First-principles data

Within HSE06@PBE, cubic perovskite lead metastannate in Pm-3m, no. 221 is found to have a calculated bandgap energy of 3.08 eV. Experiment gives PbSnO3 (Fd-3m) a band gap of 2.8 eV (powder, UV-vis diffuse reflectance).
orthorhombic CdZnSSe in Pmc21, no. 26 (uniaxial strain ∥ [010]: +2.4%, transverse dimensions constant) was studied in RPBE, where its calculated bandgap energy equals 1.13 eV. Measurements on Cd0.5Zn0.5S0.5Se0.5 (wurtzite, P63mc) find a band gap of 2.45 eV (film, 300 K, optical transmission).
lime (calcium oxide) (under biaxial strain of +3% in the (001) plane) was studied in DFT-HSE06, where its calculated bandgap energy equals 5.18 eV. Experimentally, unstrained CaO (rocksalt, Fm-3m) has a band gap of 6.9 eV.
tetragonal CaHfO2S in P4/mmm, no. 123 was studied in PBE0, where its calculated bandgap energy equals 4.35 eV.
gamma-copper(I) iodide was studied in PBE+U, where its calculated bandgap energy equals 1.78 eV. In experiments on it, the band gap is 3.06 eV (sphalerite, 298 K).
Within MS2, Chevrel-phase Mo6PbS8 (under biaxial strain of +3% in the (0001) plane) is found to have a calculated bandgap energy of 0.00 eV.
tetragonal Ta2VC3 in I4/mmm, no. 139 (biaxially strained by +1.5% in the (001) plane, cell otherwise fixed) was studied in revTPSS, where its calculated bandgap energy equals 0.00 eV.
rhombohedral germanium selenide (2 GPa) was studied in DFT-r2SCAN, where its calculated bandgap energy equals 0.46 eV. Experiment gives GeSe (orthorhombic, Pnma) at ambient pressure a band gap of 1.1 eV (indirect).
rhombohedral Mg4Cd3O7 in R-3m, no. 166 (lattice parameters set to Mg4Zn3O7 values) was studied in DFT-r2SCAN, where its calculated bandgap energy equals 1.83 eV.
trigonal PtCu in P3m1, no. 156 (under biaxial strain of +0.75% in the (0001) plane) was studied in DFT (LDA), where its calculated bandgap energy equals 0.00 eV.
Within revPBE+SOC, WC-type niobium nitride (under biaxial strain of -0.75% in the (11-20) plane) is found to have a calculated bandgap energy of 0.00 eV. Measurements on unstrained NbN (phase not stated) find a band gap of 0 eV (a metal, no gap).
trigonal ordered AlSe0.75S0.25 in P3m1, no. 156 (lattice parameters set to Ga4Se3S values) was studied in DFT-HSE06, where its calculated bandgap energy equals 1.64 eV.
Within DFT-PBEsol, monoclinic Hf3Si3N8 in C2, no. 5 (20 GPa) is found to have a calculated bandgap energy of 1.65 eV.
Within DFT-PBEsol, cubic perovskite calcium manganite is found to have a calculated bandgap energy of 0.52 eV. As measured, CaMnO3 (Pnma) has an optical gap of 1.55 eV (at room temperature, from the onset of optical conductivity).
Within HSE03, an ultrathin sheet of GeSb2Te4 (GST124) is found to have a calculated bandgap energy of 0.50 eV.
trigonal PbGe7 in P3m1, no. 156 (4 GPa) was studied in DFT-r2SCAN, where its calculated bandgap energy equals 0.00 eV.
Within DFT-HSE06, orthorhombic SnWO5 in Pmc21, no. 26 (under biaxial strain of +2% in the (100) plane) is found to have a calculated bandgap energy of 3.67 eV.
PtAgCu3 in Cm was studied in DFT-PBE, where its calculated bandgap energy equals 0.00 eV.
trigonal Al3NPSb in P3m1, no. 156 (uniaxial [11-20] strain of +1.5%) was studied in DFT-PBEsol, where its calculated bandgap energy equals 0.00 eV.
Within GFN1-xTB (tight binding), monoclinic ordered Hf0.25Ti0.75O2 in P2, no. 3 (under biaxial strain of +1.5% in the (001) plane) is found to have a calculated bandgap energy of 1.84 eV.
Within HSEsol, tetragonal SrH2 (strontium hydride) in P42/mnm, no. 136 is found to have a calculated bandgap energy of 3.22 eV.
tetragonal Pt2NI in P-4m2, no. 115 was studied in optB88-vdW, where its calculated bandgap energy equals 0.00 eV.
Within r2SCAN+rVV10, monoclinic ordered TiSi0.25Ge0.75 in Cm, no. 8 is found to have a calculated bandgap energy of 0.00 eV.
PbO in P4/nmm was studied in DFT-HSE06, where its calculated bandgap energy equals 2.00 eV. Measurements on it find a band gap of 1.9 eV (tetragonal, indirect).